crystal; symmetry; system; method; result; experiment
Ti₃NbO₈; C2/m; -; DFT-PBEsol; "cell length a 9.312 Å; unit cell dimension b 5.927 Å; c lattice constant 4.657 Å; density ρ 4.710 g/cm^3; ⟨dNN⟩ 1.965 Å; cell angle beta (conventional cell) 90.44 degrees"; -
Janus SnSSe; P3m1; P3m1 order with 50% unlike pairs; r2SCAN+D3(BJ); "cell length a 3.743 Å; c lattice constant 30.41 Å; density ρ 5.169 g/cm^3; ⟨dNN⟩ 2.628 Å"; -
Al₂InSc₃N₆; P3m1; pressure: 8 GPa; DFT-PBEsol; "cell length a 3.056 Å; c lattice constant 14.98 Å; density ρ 5.312 g/cm^3; ⟨dNN⟩ 2.142 Å; shortest Sc nearest-neighbour distance 2.165 Å; longest Sc bond length in the first coordination shell 2.189 Å"; -
Ta3Mn2B; P4132; -; DFT-PBE; cell length a 7.084 Å; -
FeMnGe₄; I422; -; DFT-PBEsol; "cell length a 5.846 Å; c lattice constant 4.903 Å; density ρ 7.955 g/cm^3; ⟨dNN⟩ 2.500 Å; shortest Ge nearest-neighbour distance 2.525 Å; longest Ge bond length in the first coordination shell 3.122 Å"; -
Al₄Tb; Imma; biaxial ε∥ = -2%, (001) plane; DFT-PBEsol; "cell length a 4.306 Å; unit cell dimension b 6.036 Å; c lattice constant 13.77 Å; density ρ 4.951 g/cm^3; ⟨dNN⟩ 2.738 Å; shortest Al nearest-neighbour distance 2.588 Å"; unstrained Al4Tb (phase not stated): density = 4.661 g/cm³ (X-ray density)
TiCs₄GeCl₁₂; R-3m; pressure: 4 GPa; DFT-PBE; "cell length a 6.942 Å; c lattice constant 33.98 Å; density ρ 3.784 g/cm^3; ⟨dNN⟩ 2.585 Å; shortest Cl nearest-neighbour distance 2.320 Å; longest Cl bond length in the first coordination shell 2.346 Å"; -
Ba2TiOF6; Cc; -; DFT-PBEsol; "cell length a 11.38 Å; unit cell dimension b 9.268 Å; c lattice constant 7.193 Å; density ρ 4.942 g/cm^3; ⟨dNN⟩ 2.156 Å; cell angle beta (conventional cell) 126.7 degrees"; a = 11.446, b = 9.304, c = 7.252 Å (diffraction structure refinement, on the paper's own axes)